First-principles data

formula; space group; system; theory; remark; result; experiment
tetragonal magnesium telluride; P4₂/mnm, No. 136; -; SOGGA; doubtful: the cell is unstable against strain in DFT; "C11 22.25 GPa; C12 39.52 GPa; C13 30.66 GPa; C33 59.05 GPa; C44 9.04 GPa"; -
rhombohedral GaBiO₃; R-3, No. 148; -; optPBE-vdW; doubtful: it includes the strain energy of another functional's geometry; formation energy per atom -1.62 eV atom⁻¹; -
monoclinic SnGeS₃; P2₁/c, No. 14; -; rVV10; -; computed minimum direct band gap 1.440 eV; band gap 2.23 eV
monoclinic HfTlSe₂Cl (100) surface; P2₁/m, No. 11; t_film = 8.2 Å; r2SCAN+rVV10; -; ionization potential (IP) 5.66 eV; -
orthorhombic Au₁₄MnGe; Amm2, No. 38; neutral point defect V_Au (site 7 of 7), 32-atom supercell; r2SCAN; -; "near-Fermi-level density of states (DOS, window half-width ≈ 0.4 eV) 0.335 states/eV per atom; DOS spin polarization near E_F -6.06 %; net spin magnetization integrated over the cell 8.655 μB; largest single-site spin moment (m_max) 4.389 μB"; -
monoclinic Cu₂C₂N₂SeS; Pm, No. 6; -; HSE06; -; hole effective mass m_h* harmonically averaged over directions 0.606 m₀; -
monoclinic yttrium pentaphosphide (001) surface; P2₁/m, No. 11; t_film = 10.3 Å; GAM; -; surface energy σ 1.48 J/m2; -
tetragonal Ga₅PtU; P4/mmm, No. 123; point defect Al_Ga (12-fold site), 20% Al substitution; LDA; not the ground state; "near-Fermi-level density of states (DOS, window half-width ≈ 0.4 eV) 1.033 states/eV per atom; DOS spin polarization near E_F 23.70 %; net spin magnetization integrated over the cell 0.584 μB; largest single-site spin moment (m_max) 0.572 μB"; -
orthorhombic WV₃ (001) surface; Cmcm, No. 63; t_film = 6.4 Å; r2SCAN; -; WF 4.95 eV; -
tetragonal GaAg₂CaS₄; I-42m, No. 121; -; r2SCAN+D3(BJ); -; near-Fermi-level density of states (DOS, window half-width ≈ 0.4 eV) 0.232 states/eV per atom; -
tetragonal Al₃Ni₄Hf; P4/mmm, No. 123; point defect Pb_Al (site 3 of 3), 1-in-12 replacement; r2SCAN; -; near-Fermi-level density of states (DOS, window half-width ≈ 0.4 eV) 0.501 states/eV per atom; -
Co2Pt2NiAl; C2/m; (010) surface, 7.4 Å film; HSE06; -; WF 4.62 eV; -